Crystal  Space group  Functional  Remark  Result  observed
Bi<sub>5</sub>CuS<sub>8</sub>  F-43m  DFT-HSE06  -  calculated E<sub>g</sub> (direct) 1.91 eV; calculated E<sub>g</sub> (with SOC) 1.26 eV; calculated lowest direct bandgap including spin-orbit interaction 1.43 eV  -
CaBi<sub>2</sub>RuO<sub>6</sub>  C2  DFT-HSE06  -  calculated E<sub>g</sub> (direct) 1.76 eV  -
Yb2S3  R-3c  DFT-HSE06  -  calculated E<sub>g</sub> (direct) 2.14 eV  -
YP3O9  C2221  DFT-HSE06  -  calculated E<sub>g</sub> (direct) 7.61 eV; calculated E<sub>g</sub> (with SOC) 7.61 eV  -
nickel phosphorus trisulfide  C2/m  GW (G0W0@r²SCAN)  -  calculated E<sub>g</sub> (direct) 2.37 eV; calculated E<sub>g</sub> (with SOC) 2.33 eV; quasiparticle weight at the valence band maximum 0.73; Z<sub>CBM</sub> 0.66  optical gap = 1.8 eV (roughly, the onset of absorption above weak d–d peaks, between 10 and 400 K, by spectroscopic ellipsometry, on a single crystal), optical gap = 1.6 eV (monoclinic)
CmZnPO  R-3m  DFT-HSE06  -  calculated E<sub>g</sub> (direct) 1.90 eV; calculated E<sub>g</sub> (with SOC) 1.82 eV  -
Tl<sub>3</sub>VCl<sub>6</sub>  P2<sub>1</sub>/c  DFT-HSE06  -  calculated E<sub>g</sub> (direct) 2.57 eV; calculated E<sub>g</sub> (with SOC) 2.55 eV  -
CsPbMgCl6  P312  DFT-HSE06  -  calculated E<sub>g</sub> (direct) 0.92 eV; calculated E<sub>g</sub> (with SOC) 0.76 eV  -
Cs<sub>3</sub>Rb<sub>2</sub>PuO<sub>6</sub>  C2/m  DFT-HSE06  -  calculated E<sub>g</sub> (direct) 3.47 eV  -
Cu2 Ga1 O7 Sm1 Sr2  Ima2  DFT-HSE06  4f levels left out  calculated E<sub>g</sub> (direct) 3.35 eV  -
Hf<sub>2</sub>(CN<sub>2</sub>)N<sub>2</sub>  P-3m1  GW (G0W0@r²SCAN)  -  calculated E<sub>g</sub> (direct) 4.05 eV; quasiparticle weight at the valence band maximum 0.78; Z<sub>CBM</sub> 0.81; calculated E<sub>g</sub> (with SOC) 3.73 eV; calculated lowest direct bandgap including spin-orbit interaction 4.02 eV  -
C<sub>4</sub>H<sub>4</sub>O<sub>6</sub>Pb  P2<sub>1</sub>2<sub>1</sub>2<sub>1</sub>  DFT-HSE06  -  calculated E<sub>g</sub> (direct) 5.43 eV; calculated E<sub>g</sub> (with SOC) 4.91 eV; calculated lowest direct bandgap including spin-orbit interaction 5.03 eV  -
Cu<sub>2</sub>FeSbO<sub>6</sub>  P1  DFT-HSE06  -  calculated E<sub>g</sub> (direct) 3.13 eV; calculated E<sub>g</sub> (with SOC) 3.01 eV  -
RbBa2BiO5  Immm  DFT-HSE06  -  calculated E<sub>g</sub> (direct) 2.96 eV; calculated E<sub>g</sub> (with SOC) 2.93 eV; calculated lowest direct bandgap including spin-orbit interaction 2.99 eV  -
FeTc<sub>2</sub>F<sub>8</sub>  P-1  r²SCAN+U  -  calculated E<sub>g</sub> (direct) 1.48 eV  -
ZnVP2O7  P-1  DFT-HSE06  -  calculated E<sub>g</sub> (direct) 2.66 eV  -